Crystal	Space group	Theory	Compression modulus [GPa]	expt.
BCu4In3S16Si4	#81	r2SCAN	50	-
ZnZrO3	R3c	r2SCAN	174	-
zircon-type O4ScV	-	r2SCAN	165	bulk modulus = 178 GPa (zircon, 300 K, high-pressure powder XRD)
Ni13RuO14	R-3	r2SCAN+U	214	-
Ni5SiTe2	#139	r2SCAN	33	-
Nb4O19Sb4W	#9	r2SCAN	68	-
HfLa3Mg3O12Ta	#70	r2SCAN	140	-
GaHf2Rh5	#55	r2SCAN	222	-
rooseveltite (AsBiO4)	-	r2SCAN	87	-
Ge15Si2Y	#164	PBEsol	70	-
Hf3N8Sc4	#139	r2SCAN	211	-
NaPt8	#12	r2SCAN	229	-
O24Sr8Ti7	#14	r2SCAN+U	140	-
B3C3LiMg	#167	r2SCAN	158	-
SiC	Cmc21	r2SCAN	223	SiC (phase not stated): bulk modulus = 224 GPa
manganostibite (AsMn7O12Sb)	-	r2SCAN+U	135	-
Pt21Ru3Y8	#225	r2SCAN	180	-
CoSb2	#14	r2SCAN	101	-
Pd5Pb3	P2/c	r2SCAN	114	-
Li29Zn2O(CN2)15(NH2)	#8	r2SCAN	50	-
As7O20Sb	#1	r2SCAN	94	-
O8PSScZn	#119	r2SCAN	139	-
F4Lu2O	#26	r2SCAN	114	-
Fe5Li3Na2O10	#33	r2SCAN+U+rVV10	85	-
Hf3Os2Bi2	I4/mmm	r2SCAN	60	-
InS2Tl-III	#194	r2SCAN+rVV10	57	-
marcasite-type CoSe2	-	r2SCAN	100	-
Y2O2(SO4)	C2/c	r2SCAN	132	-
B2HfO5	#15	r2SCAN	107	B2HfO5 (P21/c): bulk modulus = 223 GPa (single crystal, synchrotron single-crystal X-ray diffraction in a diamond anvil cell)
BaF5PbRb	#9	r2SCAN+U	32	-
InPdRuZn	#216	r2SCAN+rVV10	178	-
CoPRuSi	#31	r2SCAN	222	-